Compound; Space group; Case; Theory; Remark; Bulk modulus [GPa]; experiment
BaSrFeH6; F-43m, cubic; -; SevenNet-0 (machine-learned potential); -; 34; -
B4 ZnO; -; -; GGA-PBEsol; -; 146; bulk modulus = 139.9 GPa (ultrasonics)
CuO; F-43m; -; SevenNet-0 (machine-learned potential); -; 128; -
Ga4TeSe2S; P3m1, trigonal; -; MACE-MPA-0+D3(BJ) (machine-learned potential); -; 31; -
Ge2NI; Pmn2_1, orthorhombic; -; LDA; -; 32; -
GaAl2N2Sb; P2_1, monoclinic; -; PET-OMat-S (machine-learned potential); -; 113; -
rock-salt LaS; Fm-3m; -; GGA-PBEsol; -; 90; bulk modulus = 83 GPa (fcc)
Li5HfNAs2; P4/mmm, tetragonal; -; MACE-MPA-0 (machine-learned potential); -; 74; -
CdZn3Te4; P3m1, trigonal; -; PET-MAD-S 1.6 (machine-learned potential); -; 44; -
Ba2TiMnO6; P4/mmm, tetragonal; -; MACE-MPA-0 (machine-learned potential); not the ground state; 141; -
HfSSe; P3m1, trigonal; -; MACE-MPA-0+D3(BJ) (machine-learned potential); -; 36; -
ZrSnSi2O8; Immm, orthorhombic; -; SevenNet-0 (machine-learned potential); -; 230; -
hexagonal Li3Sb; -; -; GGA-PBE; -; 29; -
Janus SnSSe; P3m1; -; optB88-vdW; -; 34; -
MgTiO3; C2/m; -; GGA-PBEsol; -; 157; MgTiO3 (R-3): bulk modulus = 161 GPa (single crystal, high-pressure single-crystal X-ray diffraction)
AgTl; P4/mmm, tetragonal; with the lattice vectors of AgCd; PET-OMat-S (machine-learned potential); doubtful: it relaxed to a cell whose proportions differ from the given one's by over 8%; 106; -